Calculated properties

Q: What does rVV10 give for Ge₂SSe [Pmn2₁, No. 31]?
A: The mean atomic volume is 24 Å³ per atom.

Q: What does PET-OMat-S+D3(BJ) (machine-learned potential) give for In₄Ga₂P₃As₃ [Cm, No. 8] ((001) in-plane biaxial strain of -3%)?
A: The mean atomic volume is 24 Å³ per atom.

Q: What does DFT-PBEsol give for Y₃Ge₆N₁₁ [P4bm, No. 100] ((001) in-plane biaxial strain of +1.5%)?
A: The mean atomic volume is 14 Å³ per atom.

Q: What does DFT-r2SCAN give for Nb₂V₂CN₃ [Imm2, No. 44] ([001] axis strained uniaxially by +3%)?
A: The mean atomic volume is 10 Å³ per atom.

Q: What does DFT-PBE give for InGaO₃ (indium gallium oxide) [R3̄, No. 148]?
A: The mean atomic volume is 12 Å³ per atom.
Experimentally, InGaO3 (P63/mmc) has a volume of 11.42 Å³/atom (diffraction).

Q: What does DFT-PBE give for perovskite KNiF3 [Pm-3m] (+1.6% biaxial strain in the (001) plane) (remark: doubtful)?
A: The mean atomic volume is 13 Å³ per atom.

Q: What does MACE-MPA-0+D3(BJ) (machine-learned potential) give for Sn2S3Se [Cm] (+1.5% biaxial strain in the (100) plane)?
A: The mean atomic volume is 23 Å³ per atom.

Task: estimate the DFT-PBE result for FeSb3 [Im-3] (-1.6% uniaxial strain along [111]).
Answer: mean atomic volume 24 Å³ per atom

Q: What does DFT-PBEsol give for CaCd₂P₂ (calcium cadmium phosphide) [P3̄m1, No. 164] ([112̄0] axis strained uniaxially by +0.8%)?
A: The mean atomic volume is 22 Å³ per atom.
Experimentally, unstrained CaCd2P2 (P-3m1) has a volume of 22.28 Å³/atom (diffraction).

Task: estimate the GFN1-xTB (tight binding) result for vanadium nitride [P6₃/mmc, No. 194] (at 9 GPa).
Answer: mean atomic volume 7 Å³ per atom
As measured, VN (Fm-3m) at ambient pressure has a volume of 8.79 Å³/atom (diffraction).

Task: estimate the SCAN result for RuPdPt₂Ge₄ (ruthenium palladium platinum germanide) [Pm, No. 6].
Answer: mean atomic volume 16 Å³ per atom

Task: estimate the MACE-MPA-0 (machine-learned potential) result for NaBTe₂ [Amm2, No. 38] (remark: doubtful: it relaxed to a cell whose proportions differ from the given one's by over 8%).
Answer: mean atomic volume 31 Å³ per atom

Task: estimate the rev-vdW-DF2 result for Pb₆C₅Ge [P3m1, No. 156].
Answer: mean atomic volume 21 Å³ per atom

Task: estimate the MACE-MPA-0 (machine-learned potential) result for Sr2CdGeO5 [Pmm2].
Answer: mean atomic volume 16 Å³ per atom

Task: estimate the DFT-PBE result for Zn₆S₃Se₂Te [P4/mmm, No. 123].
Answer: mean atomic volume 19 Å³ per atom

Q: What does DFT-PBEsol give for Ga₂AlN₃ (gallium aluminum nitride) [P3m1, No. 156] (at 3 GPa)?
A: The mean atomic volume is 11 Å³ per atom.

Q: What does MACE-MPA-0 (machine-learned potential) give for Sr₂RuNbO₆ (strontium ruthenium niobium oxide) [P4/mbm, No. 127]?
A: The mean atomic volume is 13 Å³ per atom.

Q: What does MACE-MPA-0 (machine-learned potential) give for B2 LuAu [Pm3̄m, No. 221]?
A: The mean atomic volume is 22 Å³ per atom.
When it is measured, the volume is 21.35 Å³/atom (diffraction).

Q: What does DFT-PBEsol give for Cd₂HgS₃ (cadmium mercury sulfide) [I4̄m2, No. 119]?
A: The mean atomic volume is 25 Å³ per atom.

Task: estimate the DFT-r2SCAN result for B2 PdCu [Pm3̄m, No. 221] (at 12 GPa).
Answer: mean atomic volume 13 Å³ per atom
Measurements on PdCu (Pm-3m) at ambient pressure find a volume of 13.34 Å³/atom (diffraction).

Q: What does DFT-r2SCAN give for Y3Si6N11 [P4bm] (+1.5% biaxial strain in the (001) plane)?
A: The mean atomic volume is 12 Å³ per atom.

Q: What does PBEsol+D3(BJ) give for gallium nitride ((0001) in-plane biaxial strain of +0.5%)?
A: The mean atomic volume is 11 Å³ per atom.
Experiment gives unstrained GaN (P63mc) a volume of 11.52 Å³/atom (diffraction).

Q: What does PBE+D3(BJ) give for WReS2Se2 [P-6m2] (-1.6% biaxial strain in the (11-20) plane)?
A: The mean atomic volume is 18 Å³ per atom.

Q: What does DFT-PBEsol give for Sr₂HfZrO₆ (strontium hafnium zirconium oxide) [P4/mmm, No. 123]?
A: The mean atomic volume is 14 Å³ per atom.

Task: estimate the PET-OMAD-S (machine-learned potential) result for SnWO₅ (tin tungsten oxide) [I4mm, No. 107] (at 6 GPa).
Answer: mean atomic volume 18 Å³ per atom

Task: estimate the MACE-MPA-0 (machine-learned potential) result for ZnSiS3 [R3c].
Answer: mean atomic volume 17 Å³ per atom

Task: estimate the GFN1-xTB (tight binding) result for SnGeSi4 [P3m1] (+1.5% uniaxial strain along [1-100]).
Answer: mean atomic volume 24 Å³ per atom

Q: What does DFT (LDA) give for PbSnSTe [R3m, No. 160]?
A: The mean atomic volume is 27 Å³ per atom.

Task: estimate the SevenNet-0 (machine-learned potential) result for MgZnSn₂O₆ (magnesium zinc tin oxide) [R3, No. 146] ((0001) in-plane biaxial strain of +2.4%).
Answer: mean atomic volume 12 Å³ per atom

Task: estimate the GFN1-xTB (tight binding) result for Ti₄V₃N₇ (titanium vanadium nitride) [C2/m, No. 12].
Answer: mean atomic volume 8 Å³ per atom

Task: estimate the SevenNet-l3i5 (machine-learned potential) result for HfZrN₂ (hafnium zirconium nitride) [C2/m, No. 12].
Answer: mean atomic volume 12 Å³ per atom

Task: estimate the DFT (LDA) result for Ge₂N₂O [Imm2, No. 44].
Answer: mean atomic volume 14 Å³ per atom
Measurements on Ge2N2O (Cmc21) find a volume of 13.68 Å³/atom (diffraction).